ZrTiCo2Sb2 (P-4m2); r²SCAN; hole effective mass (harmonic mean over directions) 1.123 m_0; TiCoSb–ZrCoSb mixing energy (F$\bar{4}$3m endmembers as reference) 18.99 meV per atom
In$_2$CO (P$\bar{6}$m2, #187), (11$\bar{2}$0) facet, d$_{slab}$ = 7.7 Å; GGA-PBEsol; WF 4.76 eV
2H-WSSe, free-standing 2D crystal, 3-layer stack; HSE06@PBE; computed bandgap 0.87 eV; vs expt.: WSSe (P3m1): optical gap 1.84 eV (film, 1 layer, photoluminescence band centre)
RhMnS4 (P21/c); GGA-PBEsol; minimum nearest-neighbour distance 2.198 Å
CsSeO4 (I41/amd), (001) surface, 7.3 Å film; SevenNet-l3i5 (machine-learned potential); surface formation energy 0.08 J/m²
Co$_2$PdNi (Pmmm, #47), (110) facet, d$_{slab}$ = 4.2 Å; SevenNet-0 (machine-learned potential); surface formation energy 1.54 J/m²
TaNb$_2$N$_3$ (Cm, #8), Mo$_\text{Nb}$ defect (site 1 of 4), 1 out of 12; r²SCAN; substitutional energy 1.93 eV
ordered Mo$_{0.5}$W$_{0.5}$Te$_2$ (C2/m, #12); rev-vdW-DF2; computed bandgap 0.77 eV
PtBi$_2$ (I4/mmm, #139), (100) facet, d$_{slab}$ = 6.8 Å; GGA-PBE; ⟨d$_{NN}$⟩ 2.803 Å; film thickness measured between the outermost atomic centers 4.841 Å; minimum nearest-neighbour distance 2.756 Å
moncheite (PtTe$_2$), Te$_\text{i}^{×}$ defect, 27-site supercell, μ_Pt at the Pt-rich limit; DFT-LDA (remark: doubtful: it includes the strain energy of another functional's geometry); formation enthalpy 3.04 eV
VMn$_3$O$_8$ (R$\bar{3}$m, #166), free-standing 2D crystal, 2-layer stack; GGA-PBE; DOS near E$_F$ (about ±0.2 eV) 0.285 states/eV per atom; DOS spin polarization near E$_F$ 64.60 %; highest spin moment of any atom 2.841 μB
Ag, (111) surface slab, thickness ~12 Å, Al replacing the outermost Ag atoms; revPBE; DOS near E$_F$ (about ±0.2 eV) 0.332 states/eV per atom
VSn$_2$S$_3$Se$_3$ (Cm, #8), free-standing 2D crystal, 1-layer-thick film; PBE+D3(BJ); cleavage energy E$_{cl}$ 0.38 J/m²
trigonal Mg$_3$Bi$_2$, (11$\bar{2}$0) facet, d$_{slab}$ = 4.7 Å; revPBE+D3(BJ); valence band maximum below the vacuum level 4.26 eV
HgZn4Se2STe2 (R3m); Stillinger-Weber (force field); mean atomic volume 25.2 Å^3/atom
ordered W$_{0.5}$Mo$_{0.5}$S$_2$, W$_\text{Mo}^{×}$ defect in a sheet, cell size N$_{atoms}$ = 36; HSE; electron affinity χ 3.99 eV
Rh2O3 (R-3c), (0001) surface, 9.3 Å film; WC (remark: doubtful: it includes the strain energy of another functional's geometry); surface formation energy 1.42 J/m²
FeNiB$_2$ (P2$_1$/m, #11), (010) facet, d$_{slab}$ = 7.5 Å; PET-OMat-S (machine-learned potential); surface formation energy 2.81 J/m²
In$_2$GaTe$_3$ (P$\bar{3}$m1, #164), Ge$_\text{Ga}$ defect, 1 out of 4; GGA-PBE; substitutional energy 0.30 eV
ordered Li$_2$Si$_{0.5}$Ge$_{0.5}$O$_3$ (Cm, #8), (010) facet, d$_{slab}$ = 14.2 Å; WC; computed lowest direct band-gap energy E$_{dir}$ 4.260 eV
RbCd$_4$As$_3$ (R$\bar{3}$m, #166); WC; DOS near E$_F$ (about ±0.4 eV) 0.072 states/eV per atom
Mo2SeTe3 (P3m1), Bi substituting for Te (site 1 of 3), 1 in 12; GGA-PBEsol (remark: doubtful: it includes the strain energy of another functional's geometry); substitutional energy 1.35 eV
Fe$_4$Ni (I4/m, #87), (110) facet, d$_{slab}$ = 13.5 Å; GGA-PBE; surface formation energy 2.61 J/m²
ordered K$_{0.5}$Li$_{0.5}$NbO$_3$ (R3, #146); GGA-PBEsol; mass density 4.401 g/cm3; ⟨d$_{NN}$⟩ 1.981 Å; mean bond length at the Li site for 6-fold coordination 2.350 Å; mean bond length at the K site for 6-fold coordination 2.683 Å
MgGeCS (Pmm2, #25), S$_\text{Ge}^{×}$ defect, 32-atom cell, chemical potentials of the pure elements; PET-OMat-S (machine-learned potential); formation enthalpy 1.82 eV
Ga2AsI (Cm), sheet, 1 layer; PET-MAD-S 1.6 (machine-learned potential) (remark: doubtful: it includes the strain energy of another functional's geometry); formation energy from the elements -0.22 eV per atom
Ni (Fm$\bar{3}$m, #225), (111) facet, d$_{slab}$ = 4.0 Å; AM05; WF 4.86 eV; vs expt.: work function 5.22 eV (fcc, single crystal, (111) face, thermionic emission)
Sc$_2$GaIn$_3$N$_6$ (C2/m, #12); GGA-PBEsol; G$_H$ 107.3 GPa; E$_{VRH}$ 272.1 GPa; Γ-point frequency of the computational cell's topmost phonon branch 590.6 1/cm; ScInN$_2$–GaInN$_2$ mixing energy (R$\bar{3}$m endmembers as reference) 10.59 meV per atom; VRH Poisson's ratio 0.268; polycrystalline longitudinal sound velocity 6.950 km/s
Mn$_2$HgSn (Pmmm, #47); GGA-PBE; a-axis lattice constant 3.111 Å; lattice parameter b 3.790 Å; c 6.119 Å
In2GaSb3 (Imm2); GGA-PBEsol; formation energy from the elements -0.08 eV per atom
ordered WS$_{1.5}$Se$_{0.5}$ (P$\bar{3}$m1, #164), As$_\text{Se}$ defect, 1 out of 6; r2SCAN+rVV10; substitutional energy 1.60 eV
In$_3$P$_2$As (P3m1, #156), (11$\bar{2}$0) facet, d$_{slab}$ = 8.4 Å; r²SCAN; electron affinity χ 3.89 eV